According to DFT (PBEsol), tetragonal Hg2Zr3Hf (#99) has a volume per atom of 21.5 Å3/atom.
At the r²SCAN+rVV10 level, wurtzite AlN shows a volume per atom of 10.4 Å3/atom. Experimentally, it has a volume of 10.43 Å³/atom (diffraction).
At the vdW-DF-C09 level, LaIr2 (Fd-3m) shows a volume per atom of 18.6 Å3/atom. Measurements on it find a volume of 18.92 Å³/atom (diffraction).
According to r2SCAN meta-GGA, Hf3VP4 (P3m1) (remark: doubtful) has a volume per atom of 17.2 Å3/atom.
At the SevenNet-l3i5 (machine-learned potential) level, trigonal W2InCsO8 (#164) shows a volume per atom of 22.1 Å3/atom.
According to HSE06 hybrid DFT, orthorhombic RhFeZr2 (#65) (remark: doubtful) has a volume per atom of 17.5 Å3/atom.
According to r2SCAN meta-GGA, tetragonal AgCs5O2Te (#123) has a volume per atom of 39.2 Å3/atom.
At the DFT (PBEsol) level, trigonal B6SbP5 (#157) shows a volume per atom of 12.4 Å3/atom.
At the HSEsol level, orthorhombic Ga6InAs5Sb2 (#44) (-2% (001) biaxial strain) shows a volume per atom of 24.1 Å3/atom.
At the r2SCAN meta-GGA level, L12 FeNi3 (+2.4% (001) biaxial strain) shows a volume per atom of 11.1 Å3/atom. As measured, unstrained FeNi3 (Pm-3m) has a volume of 11.14 Å³/atom (diffraction).
According to r²SCAN-L, LaRh2Cu4 (I4/mmm) has a volume per atom of 15.5 Å3/atom.
At the TM level, tetragonal Ir2HfSi2 (#139) shows a volume per atom of 15.1 Å3/atom.
According to DFT (PBEsol), LiSrAs (P4/nmm) has a volume per atom of 22.8 Å3/atom. Measurements on LiSrAs (Pnma) find a volume of 23.13 Å³/atom (295 K, diffraction).
According to HSE06 hybrid DFT, NbCoNiAl (F-43m) (+2% uniaxial strain along [111]) (remark: doubtful) has a volume per atom of 13.5 Å3/atom.
At the r2SCAN meta-GGA level, orthorhombic GaPtY2 (#38) shows a volume per atom of 22.8 Å3/atom.
At the GFN1-xTB (tight binding) level, trigonal In4As3Sb (#156) shows a volume per atom of 29.7 Å3/atom.
According to MS0, tetragonal Ga3PdIr2 (#123) has a volume per atom of 13.8 Å3/atom.
At the DFT (PBEsol) level, rhombohedral HfMgO3 (#161) shows a volume per atom of 11.2 Å3/atom.
At the DFT (PBEsol) level, ilmenite-type MgGeO3 (#148) shows a volume per atom of 9.8 Å3/atom. Experimentally, it has a volume of 9.67 Å³/atom (diffraction).
According to MS0, tetragonal GaCa3N3 (#123) has a volume per atom of 16.4 Å3/atom.
According to PBEsol+SOC, cubic SbRh3 (#221) (-1.2% (001) biaxial strain) has a volume per atom of 14.7 Å3/atom.
At the r2SCAN meta-GGA level, tetragonal Na2K2OSe (#99) (+1.6% (100) biaxial strain) shows a volume per atom of 22.9 Å3/atom.
According to DFT (PBEsol), monoclinic CdPbSTe (#8) has a volume per atom of 26.2 Å3/atom.
At the DFT-LDA level, trigonal ZrNaRbF6 (#149) shows a volume per atom of 16.8 Å3/atom.
At the DFT (PBEsol) level, CuScSi2O6 (R32) shows a volume per atom of 8.5 Å3/atom.
At the SCAN level, NaGaGeSe2S2 (C2) shows a volume per atom of 25.7 Å3/atom.
According to DFT (PBEsol), tetragonal Zr2Si (#140) has a volume per atom of 18.8 Å3/atom. In the lab, it shows a volume of 19.39 Å³/atom (diffraction).
At the r²SCAN+D3(BJ)-ATM level, orthorhombic VZnCaO4 (#74) shows a volume per atom of 12.0 Å3/atom.
At the r2SCAN meta-GGA level, orthorhombic InAlNb4Hf4 (#65) shows a volume per atom of 19.7 Å3/atom.
According to r2SCAN meta-GGA, cubic Cr7Ge (#200) (-1% (001) biaxial strain) has a volume per atom of 11.5 Å3/atom.
At the r2SCAN meta-GGA level, VMo3Cu4Al4 (I4mm) (at 4 GPa) shows a volume per atom of 13.5 Å3/atom.
According to HSE06 hybrid DFT, tetragonal AlCuO2 (#122) has a volume per atom of 11.0 Å3/atom. Measurements on AlCuO2 (R-3m) find a volume of 10.04 Å³/atom (diffraction).